First-principles data

- (0001)-oriented Ag3AuS2 surface (R32), 8.2 Å film: HSE06@PBE electron affinity χ 4.67 eV
- alpha-CdSO4 (Pmn21), (100) surface, 6.5 Å film: PBE+D3 (remark: doubtful: it includes the strain energy of another functional's geometry) surface energy 0.52 J/m2
- CoNiPd (P3m1): GGA-PBE density of electronic states g(E) within roughly 0.4 eV on either side of the Fermi level 1.177 states/eV per atom, spin polarization near the Fermi level -66.81 %, maximum site-projected spin moment 1.875 Bohr magnetons
- MnP-type PtSi: PET-OMAD-S (machine-learned potential) atomic volume 14.9 Å³/atom [experiment: volume 14.79 Å³/atom (diffraction)]
- (001)-oriented AsIn surface (Pa-3), 11.1 Å film: GGA-PBE electron affinity χ 4.37 eV [experiment: AsIn (F-43m): electron affinity 4.9 eV]
- tetrataenite (FeNi), (110) surface, 5.2 Å film: PW91 density of electronic states g(E) within roughly 0.2 eV on either side of the Fermi level 0.998 states/eV per atom, spin polarization near the Fermi level -61.74 %, maximum site-projected spin moment 2.920 Bohr magnetons
- (10-10)-oriented wurtzite SZn surface, 6.6 Å film: PBE0@PBE theoretical band gap 4.34 eV [experiment: bulk SZn (2H, P63mc): band gap 3.91 eV (2 K, gap at Gamma)]
- Cd4Se3Te (Cm), As substituting for Se (site 2 of 3), 1 in 12: DFT-LDA (remark: doubtful) total spin moment m_s of the cell 0.462 Bohr magnetons, maximum site-projected spin moment 0.157 Bohr magnetons
- CaCl2, (111) film, about 8 Å thick: GGA-PBE ionization potential (IP) 7.52 eV
- BaSe2 (C2/c): HSE06@PBE theoretical band gap 1.61 eV
- CdCl4Mn (C2/m), 2D slab, 1 layer: rev-vdW-DF2 ΔE_f -1.14 eV atom⁻¹
- Al2CuS4 (R3m): MACE-MPA-0 (machine-learned potential) (remark: doubtful: it includes the strain energy of another functional's geometry) ΔE_f -0.75 eV atom⁻¹
- Nb, thin film exposing the (110) face, about 9 Å thick: DFT-LDA E_vac − E_F 4.75 eV
- Bi2Te3 (R-3m), 2D slab, 2 layers: DFT-LDA ionization potential (IP) 5.18 eV [experiment: Bi2Te3 (R-3m): ionisation energy 5.3 eV (photoemission threshold)]
- TaWMo (I4mm), (110) surface, 9.0 Å film: GGA-PBEsol E_vac − E_F 4.68 eV
- (001)-oriented FK surface (Fm-3m), 15.9 Å film: PET-MAD-S 1.6+D3(BJ) (machine-learned potential) surface energy 0.34 J/m2
- ordered Ge1.5Si1.5N4 (P-6), Sb substituting for Si, 1 in 6: GGA-PBE (remark: doubtful) total spin moment m_s of the cell 0.500 Bohr magnetons, maximum site-projected spin moment 0.105 Bohr magnetons
- (111)-oriented Co surface (Fm-3m), 12.0 Å film: PW91 net spin moment 1.64 μB/atom
- HfSe6TiZr (P3m1), Br substituting for Se (site 5 of 6), 16.7% Br: PBE+D3(BJ) lattice parameter a 3.619 Å, c 18.23 Å, mean dopant-site bond length (CN = 3) 2.749 Å, volumetric strain based on volume per atom 0.054 %
- BN (P-6m2), neutral B vacancy (site 2 of 2), 36-atom cell: rev-vdW-DF2 mean radial displacement of the defect's first coordination shell (positive outward) 0.086 Å, maximum host-atom displacement Δr_max 0.086 Å
- Ti2InC (P63/mmc), neutral C vacancy, 32-atom cell: r2SCAN meta-GGA density of electronic states g(E) within roughly 0.4 eV on either side of the Fermi level 0.427 states/eV per atom
- ordered SnS0.25Se1.75 (Pm), 2D slab, 2 layers: HSE06 hybrid DFT theoretical smallest valence-to-conduction band gap at the same k-point 1.423 eV
- WGeSi (Cmcm), (001) surface, 11.6 Å film: GGA-PBE surface energy 1.89 J/m2
- (110)-oriented ordered Sc0.5In0.5N surface (P4/mmm), 6.9 Å film: HSE06 hybrid DFT electron affinity χ 3.64 eV